Computed values

Within PET-OMat-S (machine-learned potential), a neutral N vacancy (site 3 of 4) in InGa3N4 (space group P3m1) (32-atom cell, from the pure elements) is found to have a formation energy E_f of 2.7 eV.

Boron incorporated on the carbon sublattice in tetragonal lanthanum carbide (1 out of 16) was studied in AM05 (remark: doubtful: it includes the strain energy of another functional's geometry), where its substitutional energy equals 0.7 eV.

Within PBE, a neutral Si vacancy (next to 3 Ge, 3 Mo, 2 Si and 2 W) in WMoGe2Si2 (space group Amm2) (36-atom cell) is found to have a density of states within about 0.4 eV of the Fermi energy of 0.331 states/eV per atom.

An isolated sheet of hexagonal tungsten(IV) sulfide (space group P63/mmc, hexagonal) (5L) was studied in LDA, where its electron affinity equals 4.0 eV. Measurements on WS2 (R3m) find an electron affinity of 3.62 eV (film, 1 layer, inverse photoemission with UPS).